First-principles data

ordered NbWS$_{3.5}$Se$_{0.5}$ (space group P3m1) was studied in DFT (LDA), where its D(E) averaged from about 0.4 eV below to about 0.4 eV above E$_{F}$ equals 0.363 states/eV per atom. In1 P1 (-4.5% biaxial strain in the (001) plane, other dimensions held) was studied in DFT (LDA) (remark: without LO-TO splitting), where its top zone-centre optical mode equals 352 cm^-1. Experimentally, unstrained In1 P1 (zinc blende, F-43m) has a highest zone-centre phonon of 302 cm⁻¹ (confocal micro-Raman). ordered AlP$_{0.5}$Sb$_{0.5}$ (space group P3m1) (-3% uniaxial strain along [11-20], other dimensions held) was studied in HSE06@PBE, where its calculated direct band gap equals 0.827 eV. Ba1 O6 Sn1 Ti2 (space group Amm2) was studied in DFT-PBE, where its electron band mass equals 1.07 m0. Ga1 N3 Sc2 (space group I4/mmm) was studied in DFT-r2SCAN (remark: without LO-TO splitting), where its top zone-centre optical mode equals 674 cm^-1. Within PET-MAD-S 1.6+D3(BJ) (machine-learned potential), S2 Se4 Sn3 (space group R3) is found to have a G$_{VRH}$ of 20.00 GPa, a VRH-averaged elastic modulus E of 50.97 GPa, a c$_{11}$ of 112.8 GPa, a c$_{12}$ of 40.89 GPa, a c$_{13}$ of 14.76 GPa and a c$_{33}$ of 35.76 GPa. Within DFT-PBEsol, ordered Sc$_{0.5}$Ga$_{0.25}$Al$_{0.25}$N (space group P3m1) (-1% biaxial strain in the (0001) plane) is found to have a strain energy of 2.038 meV per atom and a mean in-plane stress σ$_{∥}$ (positive = tensile) of -2.616 GPa. ordered Cd$_{0.5}$Zn$_{0.5}$Se (space group P3m1) was studied in DFT-r2SCAN, where its hole effective mass m$_{h}$* harmonically averaged over directions equals 0.302 m0. ordered Hf$_{0.5}$Zr$_{0.5}$SnO$_{4}$ (space group I-4) was studied in DFT-PBEsol, where its electron band mass equals 0.42 m0. Within DFT (LDA), Al1 O4 P1 (space group I-4) (-2.25% biaxial strain in the (001) plane) is found to have an electron band mass of 0.55 m0. Within DFT-PBEsol, HgMgSeTe (space group R3m) (+2.25% shear strain between [11-20] and [0001]) is found to have an avg. NN distance r$_{NN}$ of 2.675 Å, a distance from mercury to the closest atom in its first coordination shell of 2.675 Å and a longest Hg bond length in the first coordination shell of 2.778 Å. Within DFT-PBE, Ru3 Si1 (space group Fm-3m) is found to have an atomic volume of 14 A^3/atom. MgCdZn2Se4 (space group Pm) was studied in PBE+D3(BJ), where its calculated energy band gap equals 1.3 eV. Within PET-MAD-S 1.6 (machine-learned potential), C4 Mo1 Nb1 Ti2 (space group P2/m) is found to have a formation energy of -0.7 eV/atom. Within DFT-PBEsol, ordered In$_{0.25}$Al$_{0.75}$N (space group P3m1) (at 10 GPa) is found to have a minimum optical phonon frequency ω$_{min}$ at the Γ point (imaginary modes negative) of 89.96 cm^-1, a mean high-frequency relative permittivity of 5.238 and an orientationally averaged refractive index in the long-wavelength limit of 2.289. Within optB86b-vdW, YMn6Sn4Ge2 (space group P6/mmm) is found to have a magnetization M of 0.9 μ_B/atom. As measured, YMn6Sn4Ge2 (P6/mmm) has a saturation moment per atom of 0.9846 μB (hexagonal, Ge on 2c, single crystal, 1.8 K, DC magnetization).